| compound | symmetry | case | measured | method | remark | result |
|---|---|---|---|---|---|---|
| wurtzite zinc telluride | P6_3mc, No. 186 | - | ZnTe (P63mc): band gap 2.3 eV (nanostructure, micro-photoluminescence of single nanowires at room temperature) | r2SCAN+D3(BJ) | - | theoretical E_g^dir 1.987 eV |
| AlGaSb2 | Pmn2_1, No. 31 | - | - | DFT-r2SCAN | - | harmonic average of the effective mass of holes over crystal directions 0.133 mₑ |
| HgRu2Si | P4/mmm, No. 123 | [110] axis strained uniaxially by +1.2% | - | LAK | - | density of electronic states g(E) within roughly 0.2 eV on either side of the Fermi level 0.955 states/eV per atom; average Fermi velocity 3.403 10⁵ m/s |
| PbGaPt6 | P4/mmm, No. 123 | - | - | PET-OMAD-S (machine-learned potential) | - | bulk modulus B 194 GPa |
| ThTe2I2 | - | free-standing 2D crystal | - | r2SCAN+D3(BJ) | - | E_vac − E_VBM 5.73 eV |
| Si2GeSn | P-4m2 | +0.5% biaxial strain in the (110) plane | - | DFT-r2SCAN | - | unit-cell parameter a 4.084 Å; length of lattice vector c 5.829 Å; ρ_calc 4.228 g cm⁻³; mean distance to the closest neighbouring atom 2.479 Å; minimum first-shell coordination distance d_min of Sn 2.573 Å; longest center-to-vertex distance in the Sn coordination polyhedron 2.573 Å |
| Al | Fm-3m | - | bulk modulus 75.2 GPa (isothermal) | PET-MAD-S 1.6 (machine-learned potential) | - | bulk modulus B 83 GPa |
| Ti2NbTaSi4 | Pmmm | - | - | TPSS | doubtful: it includes the strain energy of another functional's geometry | ΔH_f -0.45 eV atom⁻¹ |
| CuAu-ordered AlGaN2 | - | (110)-plane biaxial strain: +1.5% | - | DFT-PBEsol | - | ε(0) 9.5 |
| Rb4Au7Sn2 | R-3m | +2.25% biaxial strain in the (11-20) plane, other dimensions held | - | DFT-PBE | - | density of electronic states g(E) within roughly 0.4 eV on either side of the Fermi level 0.271 states/eV per atom; E_strained − E_unstrained 7.034 meV atom⁻¹; mean in-plane normal stress in the tension-positive convention 1.486 GPa |
| In5PAs2Sb2 | R3m, No. 160 | (0001)-plane biaxial strain: +1.5% | - | DFT-PBE | - | strain perpendicular to the (0001) plane -0.836 % |
| ZrPbTe3 | P4mm, No. 99 | - | - | DFT-PBE | - | ΔH_f -0.44 eV atom⁻¹ |
| Zn4S3Se | Pm, No. 6 | - | - | DFT-PBEsol | - | minimum optical phonon frequency ω_min at the Γ point (imaginary modes negative) 56.30 cm⁻¹; mean electronic dielectric constant ε_∞ 6.303; isotropically averaged refractive index n(λ → ∞) 2.510 |
| Hf2CN | R-3m, No. 166 | +1% biaxial strain in (0001), no Poisson relaxation | - | DFT-PBE | - | density of electronic states g(E) within roughly 0.2 eV on either side of the Fermi level 0.218 states/eV per atom; average Fermi velocity 9.106 10⁵ m/s |
| BaPd2P2 | P4/mmm | at 2 GPa | - | DFT-PBEsol | - | theoretical electronic band gap 0.00 eV |
| copper metavanadate | P-1, No. 2 | (010)-plane biaxial strain: +1.5% | - | DFT-PBEsol | doubtful | mean in-plane normal stress in the tension-positive convention 2.799 GPa |
| AsSbSeTe2 | - | free-standing 2D crystal | - | DFT-HSE06 | doubtful | E_vac − E_VBM 4.89 eV |
| W5S6Se4 | Cm, No. 8 | (001)-plane biaxial strain: -2.4% | - | PET-OMat-S+D3(BJ) (machine-learned potential) | - | E_strained − E_unstrained 9.353 meV atom⁻¹; mean in-plane normal stress in the tension-positive convention -3.619 GPa |
| MoTaHfSi6 | P2, No. 3 | (100)-plane biaxial strain: +3.6% | - | AM05 | - | density of electronic states g(E) within roughly 0.2 eV on either side of the Fermi level 0.325 states/eV per atom |
| In2SeS | P-6m2, No. 187 | (0001)-plane biaxial strain: +1.6% | - | PBE+D3(BJ) | doubtful: the gap is so narrow that the bands may be inverted | harmonic average of the effective mass of holes over crystal directions 0.102 mₑ |
| antiperovskite InTi3C | Pm-3m, No. 221 | - | - | DFT-PBEsol | - | ΔH_f -0.63 eV atom⁻¹ |
| Cd4Se3Te | P3m1, No. 156 | (0001)-plane biaxial strain: +2.4% | - | DFT-PBE | - | strain perpendicular to the (0001) plane -1.946 % |
| scandium pyrogermanate | Fd-3m, No. 227 | +1.6% biaxial strain in (111), no Poisson relaxation | - | DFT-PBEsol | - | theoretical electronic band gap 3.64 eV |
| CdHgSeTe | P4/mmm, No. 123 | - | - | DFT (LDA) | - | c33 120.1 GPa; c44 20.59 GPa; Hill-averaged Poisson ratio 0.322; longitudinal wave velocity of the polycrystalline aggregate 3.486 km s⁻¹; transverse wave speed c_T in a polycrystalline solid 1.786 km s⁻¹; Debye temperature derived from elastic moduli 205.2 K |